compound	symmetry	case	theory	remark	result	observed
Li9MgIrPd7In6	P2	-	r2SCAN+rVV10	-	net spin moment 0.00 μ_B/atom	-
trigonal Cs2Li5Bi2	P-3m1, trigonal	-	r2SCAN+rVV10	-	computed energy band gap 0.00 eV	-
cubic Na3SrTa4O12	Im-3, cubic	-	r²SCAN	-	net spin moment 0.00 μ_B/atom	-
Ba3LaCu4OSe4F3	P-1	(1-22) surface	r²SCAN	on (1−22), next to Ba and O	r2SCAN H2(g) dissociative chemisorption barrier 0.36 eV; r2SCAN activation energy for dissociation of adsorbed H2 0.48 eV; r2SCAN TS energy for H2 dissociation relative to the gas-phase molecule and clean surface 0.36 eV; DFT-r2SCAN energy of side-by-side H2 dissociation products 0.12 eV	-
orthorhombic Ag7Cu8Al16S32Br	Cmm2, orthorhombic	-	r²SCAN	-	G-modulus 27 GPa; tensile modulus 73 GPa	-
(01-15)-oriented rhombohedral Ga7Al8SbAs16 surface	R3m, rhombohedral	-	r²SCAN	-	surface energy 0.73 J m-2	-
W17GaP2	P4/mmm	-	r²SCAN	-	net spin moment 0.00 μ_B/atom	-
rhombohedral Na2Li2Zn3S5	R3m, rhombohedral	-	HSE06	-	computed energy band gap 3.12 eV	-
tetragonal Ba2Zn3Ga5	P-4m2, tetragonal	-	r2SCAN+rVV10	-	ρ 6.28 g/cm³; formation energy ΔE_cp relative to the most competing phases 34 meV per atom; cohesive energy 2.88 eV/atom; D(E_F) 0.39 per eV per atom	-
tetragonal CsRh4Pd6Zn4As4	I4/mmm, tetragonal	-	r2SCAN+rVV10	-	surface energy for the energetically favored orientation and termination 0.48 J m-2; WF of the most easily formed facet in its most stable termination 1.00 eV	-
triclinic ordered Ge0.75Si1.25B5	P1, triclinic	-	r²SCAN	-	formation energy from the elements 0.00 eV/atom	-
monoclinic Ba2LuZrHO5	Cm, monoclinic	-	HISS	-	computed HISS band gap 5.72 eV; offset of the lowest direct gap above the band gap calculated with HISS 0.36 eV	-
orthorhombic GeSi11C12	Pmc2_1, orthorhombic	-	r2SCAN+rVV10	-	ρ 3.49 g/cm³; formation energy ΔE_cp relative to the most competing phases 36 meV per atom; cohesive energy 6.49 eV/atom	-
(11-22)-oriented hexagonal Ni6GeP2 surface	P-62c, hexagonal	no spin	LDA	-	surface energy 1.46 J m-2	-
rhombohedral Tb2ScNi2	R-3, rhombohedral	H_i center	r²SCAN	4f moments left out	H binding energy (one added atom) 1.01 eV; relaxation volume of one H interstitial -1.5 Å3; net spin moment change of the simulation cell after inserting one hydrogen atom 0.00 μB	-
(001)-oriented tetragonal ScHf4N5 surface	I4/m, tetragonal	-	r²SCAN	-	work function Φ 1.95 eV	-
rhombohedral magnesium silicon nitride	R-3m, rhombohedral	-	r²SCAN	-	bulk modulus 245 GPa	MgSiN2 (Pna21): bulk modulus 184 GPa (powder)
(01-11)-oriented trigonal PdPtGa2Al surface	P3m1, trigonal	-	learned potential, on a structure that it relaxed and DFT didn't	-	CO adsorption energy E_ads by machine-learned force field (MLFF-optimised geometry, not re-optimised with DFT) -0.82 eV	-
monoclinic Ca2PaN3	C2/c, monoclinic	-	r²SCAN	-	formation energy from the elements -1.67 eV/atom	-
rhombohedral Mg2Pt3O8	R-3m, rhombohedral	-	r²SCAN	-	formation energy from the elements -1.22 eV/atom	-
rhombohedral MgTiSi2Te6	R3, rhombohedral	-	HSE06	-	computed energy band gap 1.31 eV	-
trigonal NiPa2O6	P321, trigonal	-	r2SCAN+U	-	bulk modulus 125 GPa	-
monoclinic CuHg2Be2GaTe6	C2, monoclinic	-	HSE06 with spin-orbit coupling	-	computed energy band gap 1.20 eV	-
ilmenite-type manganese metagermanate	R-3, rhombohedral	-	r2SCAN+U	-	G-modulus 70 GPa; tensile modulus 186 GPa	-